* bcc caesium: PBEsol ρ 2.037 g/cm3, ⟨dNN⟩ 5.202 angstrom, lattice parameter a 6.007 angstrom, Cs-site bond length averaged over the 8 nearest neighbours 5.202 angstrom; vs measured: density 1.87 g/cm³ (bcc, 298 K), a = 6.05 Å (50 K)
* cubic Ba2TiMnO6 (Fm-3m): PBEsol (remark: not the ground state) ρ 6.496 g/cm3, ⟨dNN⟩ 2.109 angstrom, lattice parameter a 7.852 angstrom, Ba-site bond length averaged over the 12 nearest neighbours 2.776 angstrom